Computed values

HfInSe$_{2}$ (11-20) in R3m (film thickness 3.6 Å) was studied in MS0 (remark: doubtful: it includes the strain energy of another functional's geometry), where its surface energy γ equals 0.38 J m⁻².
A neutral N interstitial defect in Mo$_{3}$W$_{5}$ in R32 (32-atom supercell) was studied in OFR2, where its DOS within ~0.4 eV of E$_{F}$ equals 0.561 states/eV per atom.
The (100) surface of Rb5Cl4I in C2/m (13.7 Å film) was studied in r2SCAN meta-GGA, where its VBM depth below vacuum equals 4.64 eV.
Sc$_{5}$SiTe$_{4}$ (100) in I4/m (film thickness 13.6 Å) was studied in r²SCAN+D3(BJ)-ATM (remark: doubtful: it includes the strain energy of another functional's geometry), where its surface energy γ equals 1.03 J m⁻².
Within DFT-LDA, a Cd substitutional on Cu (next to 3 Ag, 3 Co and 6 Cu) in Ag$_{2}$CoCu in P3m1 (16.7% Cd-doped) is found to have a DOS within ~0.4 eV of E$_{F}$ of 0.662 states/eV per atom, a degree of spin polarisation around E$_{F}$ of -51.13 %, a total magnetization of the cell of 9.53 Bohr magnetons and a maximum local spin moment of 1.678 Bohr magnetons.
Within r2SCAN meta-GGA, AlMnSi (001) in P4/nmm (film thickness 11.4 Å) is found to have a magnetic moment of 0.78 μ_B/atom.
Within r²SCAN+D3(BJ)-ATM, Hf$_{3}$Ir$_{12}$Sc in P4/mmm is found to have a DOS within ~0.4 eV of E$_{F}$ of 0.788 states/eV per atom.
The (110) surface of NbW3Mo2 in Imma (8.1 Å film) was studied in HSE06 hybrid DFT, where its vacuum work function equals 3.97 eV.
Sr substituting for Ba in BaMg2AgGa in I4mm (1 in 5) was studied in DFT (PBEsol), where its substitution energy E$_{sub}$ equals -0.03 eV.
Co4PdNi in P-6m2 was studied in HSE06 hybrid DFT, where its magnetic moment equals 1.51 μ_B/atom.
Within r²SCAN+D3(BJ), a neutral Se monovacancy (site 2 of 5) in Se$_{10}$Sn$_{3}$Ta$_{2}$ in P-1 (30-atom supercell) (remark: doubtful: the average over energy may be far from the value at the Fermi level itself, and can even change the other way) is found to have a DOS within ~0.4 eV of E$_{F}$ of 0.204 states/eV per atom.
An I substitutional on Se (next to 6 Pb) in Pb$_{3}$S$_{3}$Se$_{2}$Sn$_{2}$ in Cm (1-in-6 replacement) was studied in LAK (remark: doubtful: the cells may differ in a second way, such as a distortion that only some of them made, so their differences needn't come from the stated change), where its computed largest energy gap near the Fermi level equals 0.522 eV and its computed ε(lowest unoccupied) − ε(highest occupied) equals 0.000 eV.
Within rev-vdW-DF2, Rh$_{2}$Ti (010) in Cmmm (film thickness 11.8 Å) is found to have a DOS within ~0.2 eV of E$_{F}$ of 0.869 states/eV per atom.
A neutral Ca vacancy in CaLa2O4 in Fd-3m (28-atom cell, from the pure elements) was studied in HSE06 hybrid DFT (remark: doubtful: it includes the strain energy of another functional's geometry), where its energy of formation equals 10.39 eV.
Within HISS+SOC, the (11-20) surface of BaGaSnH in P3m1 (6.8 Å film) (remark: doubtful: the cells may differ in a second way, such as a distortion that only some of them made, so their differences needn't come from the stated change) is found to have an E$_{vac}$ − E$_{CBM}$ of 3.74 eV.
Within HSE06 hybrid DFT, ReO3-type O$_{3}$U is found to have a computed electronic band gap of 3.25 eV. In the lab, O3U (Pm-3m) shows a band gap of 2.17 eV (experimental value quoted from Idriss).